DFT results

- Pb4CaTe5 [R-3m]: DFT (LDA) calculated minimum direct band gap 0.853 eV
- 6H-Ba4Ta2O9 [P63/m], uniaxially strained by +1.2% along [1-100]: DFT (r2SCAN) calculated minimum direct band gap 4.573 eV
- Sc2V2AsP3O16 [Cm], ↑↓↑↓ spin stacking of (001) planes: r2SCAN0 calculated minimum direct band gap 4.752 eV, maximum spin magnetic moment on a single atom 1.879 μ_B
- InGa5Te3Se3 [Cm]: HSE06+D3(BJ) calculated minimum direct band gap 1.698 eV
- TeSe3O [P1], uniaxially strained by +1.5% along [010]: B3PW91 calculated minimum direct band gap 2.351 eV
- stannite Cu2HgGeS4, under biaxial strain of -3% in the (110) plane: DFT (r2SCAN) calculated minimum direct band gap 0.272 eV; vs experiment: unstrained Cu2HgGeS4 (high-temperature orthorhombic, Pmn21): band gap 1.6 eV
- AgGaO2 [Pna21], under biaxial strain of +1% in the (100) plane: rSCAN calculated minimum direct band gap 0.744 eV; vs experiment: unstrained AgGaO2 (β, cristobalite structure, Pna21): band gap 2.18 eV
- In2O3 [Cmc21], +3% biaxial strain in the (001) plane, other dimensions held: GW (G₀W₀@HSE06) calculated minimum direct band gap 3.146 eV; vs experiment: unstrained In2O3 (Ia-3): band gap 2.7 eV
- Cd7Se3Te4 [R3m], shear strain of +2.4% between the [1-100] and [0001] directions: hybrid DFT (HSE06) calculated minimum direct band gap 1.021 eV
- MgLaCuAsP [Cm]: hybrid DFT (HSE06) calculated minimum direct band gap 1.762 eV
- C6H14S5 [C2], pressure: 3 GPa: rVV10 calculated minimum direct band gap 3.391 eV
- CaInAlSe4 [I-4], under biaxial strain of -2% in the (100) plane: B3PW91 calculated minimum direct band gap 3.699 eV
- C6H28N6S6Pb2 [P-1]: DD-r2SCANH calculated minimum direct band gap 3.849 eV
- Cd4HgS4Te [Cm], -1.6% biaxial strain in the (001) plane: DFT-PBEsol (remark: doubtful: the gap is so narrow that the bands may be crossed or inverted) calculated minimum direct band gap 0.045 eV
- B3N2P [Fmm2], at 3 GPa: HSE06+D3(BJ) calculated minimum direct band gap 1.228 eV, 50th-percentile optical transition energy 5.967 eV
- Pb2H6Zn [P21/c]: r2SCAN-L calculated minimum direct band gap 1.715 eV
- PNO2F6 [C2/m], pressure: 0.5 GPa: DD-PBE0 calculated minimum direct band gap 9.872 eV
- ZnCd2Sn3O6 [P4mm], pressure: 6 GPa: PBE0 calculated minimum direct band gap 2.096 eV
- hexagonal SrNiO3 [P63/mmc], +2.4% biaxial strain in the (11-20) plane: DFT (r2SCAN) calculated minimum direct band gap 1.838 eV
- Sn2Pt2S6TeSe [P1]: HSE06+D3(BJ) calculated minimum direct band gap 1.420 eV, mh* (harmonic average over directions) 0.451 m0
- SrMg2As2O8 [R-3]: revM06 calculated minimum direct band gap 7.723 eV
- Zn4SeTe2S [Cm], -0.8% uniaxial strain along [001]: GLLB-SC calculated minimum direct band gap 1.637 eV
- Cd2HgC3N6 [C2/m]: DD-r2SCANH calculated minimum direct band gap 3.198 eV
- PbO [P63mc]: TASK calculated minimum direct band gap 2.840 eV; vs experiment: PbO (P4/nmm): smallest direct gap 2.84 eV (300 K, optical absorption)